Computed values

HSE06+D3(BJ) run on rhombohedral MgAcGeBr [R-3m] finished: computed band gap = 1.35 eV
PBEsol+D3(BJ) run on orthorhombic Ba2AlInO5 (barium aluminum indium oxide) [Fmm2] finished: computed band gap = 1.71 eV
PBEsol+U run on Eu3Bi2 [P-3m1] finished: computed band gap = 0.00 eV
GGA-PBEsol run on trigonal CsLiHgF6 (cesium lithium mercury fluoride) [P312] finished: computed band gap = 0.00 eV
DD-r2SCANH run on monoclinic Li2ThSnSe4 (lithium thorium tin selenide) [P2/m] finished: computed band gap = 1.64 eV
HSE run on cubic intermetallic HfScZn2 [Fm-3m] finished: computed band gap = 0.00 eV
LAK run on AuAt [F-43m] finished: computed band gap = 0.00 eV
BEEF-vdW run on cubic LiBa4B3N6 [Im-3m] finished: computed band gap = 2.34 eV
r²SCAN run on CuAlSnSe4 [I-4], +2% biaxial strain in the (001) plane finished: computed band gap = 1.00 eV [experiment: unstrained CuAlSnSe4 (tetragonal): band gap 1.9 eV]
vdW-DF3-opt1 run on orthorhombic LaScO3 [Pnma], +2.4% axial strain along [010] at fixed cross-section finished: computed band gap = 3.99 eV [experiment: unstrained LaScO3 (Pnma): band gap 6.0 eV (onset of optical conductivity)]
HSE run on Ba2Sr2Cd4Si3Ge [I4mm] finished: computed band gap = 0.00 eV
WC run on tetragonal intermetallic Ti3Au [P4/mmm], under biaxial strain of +2% in the (001) plane finished: computed band gap = 0.00 eV [experiment: unstrained Ti3Au (A15, Pm-3n): band gap 0 eV (a metal, no gap)]
optB86b-vdW run on cubic TaC, under biaxial strain of -0.8% in the (110) plane finished: computed band gap = 0.00 eV
HSE run on tetragonal intermetallic WMo2 [P4/nmm] finished: computed band gap = 0.00 eV
DD-RSH-CAM run on tetragonal ordered SrS0.25Se0.75 [P4/mmm] finished: computed band gap = 3.84 eV
HSE run on alpha-Ga4GeO8 finished: computed band gap = 4.25 eV